formula & space group & case & expt. & functional & remark & result \\
\hline
K2TeO4 (potassium tellurate(VI)) & #139 & - & K2TeO4 (Pnma): volume = 18.52 Å³/atom (diffraction) & LDA & - & mean atomic volume 14.4 Å3/atom \\
Al2Se5 & #87 & - & - & r²SCAN & - & lowest zone-center optical phonon frequency (negative if imaginary) 93.56 cm-1; ⟨ε_∞⟩ 8.181; static refractive index n(0) averaged over directions 2.860; birefringence (n_e − n_o) -0.723 \\
RbTaF3 & #221 & - & - & LDA & without LO-TO splitting & highest-frequency Γ mode without LO–TO splitting 481 cm-1 \\
Cd3Ag & #65 & - & - & r²SCAN & - & lattice constant a 6.064 angstrom; b 8.361 angstrom; cell length c 3.151 angstrom; theoretical density 9.253 g cm⁻³; average distance from each atom to its closest neighbor 3.025 angstrom \\
MgIrZn & #107 & - & - & PET-OMAD-S (machine-learned potential) & - & elastic stiffness constant C44 84.79 GPa; Hill-averaged Poisson ratio 0.281; polycrystalline longitudinal sound velocity 4.240 km/s; transverse wave speed c_T in a polycrystalline solid 2.339 km/s; θ_D^el 316.8 K \\
ordered Al0.2Sc0.6Ga0.2N & #160 & - & - & PBEsol & - & mean atomic volume 10.2 Å3/atom \\
V3B4 & Immm & +1% uniaxial strain along [100] & - & r²SCAN & - & theoretical bandgap energy 0.00 eV \\
β-LiAl & Fd-3m & +0.75% biaxial strain in the (110) plane & - & r2SCAN+D3(BJ)-ATM & - & mean atomic volume 15.8 Å3/atom \\
ZrTi2Pd3Zn6 & Imm2 & - & - & r2SCAN+rVV10 & - & mean atomic volume 14.8 Å3/atom \\
RbSrBi & #129 & - & - & PBEsol & - & mean atomic volume 46.4 Å3/atom \\
MgZn4S5 & R-3m & - & - & mBEEF & - & theoretical E_g^dir 1.047 eV \\
ordered Cs1.5Rb0.5AuP & #6 & - & - & DD-r2SCANH & - & theoretical E_g^dir 1.819 eV \\
YZrCu2Sn2 & #187 & - & - & PBEsol & - & density of states N(E) averaged over approximately E_F ± 0.2 eV 0.373 states/eV per atom; shear modulus (VRH average) 56.29 GPa; VRH-averaged elastic modulus E 141.7 GPa; elastic stiffness constant C11 194.7 GPa; elastic stiffness constant C12 76.47 GPa; elastic stiffness constant C13 67.11 GPa \\
CdPbSSe & P-6m2 & - & - & HSE06 & - & theoretical bandgap energy 1.09 eV \\
CaH4S2Br2 & #12 & - & - & r²SCAN & - & mean atomic volume 21.7 Å3/atom \\
TiTaMo4 & #65 & - & - & r2SCAN-L & - & formation energy from the elements -0.17 eV per atom \\
Rh4SbAs3Se4 & R3 & - & - & r²SCAN & - & formation energy from the elements -0.64 eV per atom \\
TiS2 & Pa-3 & - & TiS2 (P-3m1): density = 3.22 g/cm³ (approximate) & r²SCAN & - & theoretical density 3.443 g cm⁻³; average distance from each atom to its closest neighbor 2.459 angstrom; lattice constant a 6.000 angstrom; average Ti-site bond length (6 nearest neighbors) 2.459 angstrom \\
BiSb3Se2Te4 & #160 & - & - & HSE06+D3(BJ) & - & theoretical bandgap energy 0.39 eV \\
ordered Ga2.5Al0.5P2Bi & #25 & - & - & PET-OMat-S (machine-learned potential) & - & bulk elastic modulus 57 GPa \\
Cs2HgClBr3 & #71 & (100) plane strained biaxially by +1%, remaining dimensions unchanged & - & r²SCAN & - & average distance from each atom to its closest neighbor 3.018 angstrom; shortest center-to-vertex distance in the Cl coordination polyhedron 2.762 angstrom; maximum distance from Cl to its first-shell neighbors 2.762 angstrom \\
alpha-germanium(II) telluride & - & [0001]–[1-100] shear strain: +0.75% & - & r²SCAN & - & lowest zone-center optical phonon frequency (negative if imaginary) 105.2 cm-1 \\
SrCo2In2 & #139 & in the SrIr2In2 lattice & - & AM05 & - & theoretical bandgap energy 0.00 eV \\
Ru3Rh2Pt & #156 & - & - & vdW-DF-C09 & - & density of states N(E) averaged over approximately E_F ± 0.2 eV 1.142 states/eV per atom \\
LuBiO4 & #15 & - & - & r²SCAN & without LO-TO splitting & highest-frequency Γ mode without LO–TO splitting 642 cm-1 \\
ordered InAs0.5P0.25Sb0.25 & #82 & - & - & r²SCAN & - & lowest zone-center optical phonon frequency (negative if imaginary) 52.20 cm-1 \\
TaS2H & #160 & - & - & PET-OMAD-S+D3(BJ) (machine-learned potential) & - & mean atomic volume 13.9 Å3/atom \\
ordered Mg0.5Hg0.5Te & #12 & - & - & r²SCAN & - & formation energy from the elements -0.52 eV per atom \\
Ta2O5 (ditantalum pentoxide) & #59 & -2% biaxial strain parallel to (001) & - & r2SCAN+SOC & - & E_strain 17.39 meV per atom; mean in-plane stress (negative in compression) -9.972 GPa \\
WC-type niobium(III) nitride & - & -3% biaxial strain parallel to (10-10) & unstrained NbN (P-6m2): volume = 10.44 Å³/atom (diffraction) & mBEEF & - & mean atomic volume 10.2 Å3/atom \\
rhombohedral lanthanum aluminium oxide & - & +0.8% biaxial strain parallel to (10-10) & unstrained LaAlO3 (R-3c): thermal conductivity = 9 W/(m K) (295 K), thermal conductivity = 0.32 W/(cm K) (single crystal, substrate at superconducting YBCO bolometer operating temperature) & r²SCAN & doubtful: a label or description may not fit the structure that was computed & phonon thermal conductivity κ_ph in the plane normal to c at room temperature 9.979 W/m-K; lattice thermal conductivity parallel to c (300 K) 9.759 W/m-K \\
α-NSe & - & under an applied pressure of 1 GPa & - & HSE12s & - & theoretical E_g^dir 2.652 eV \\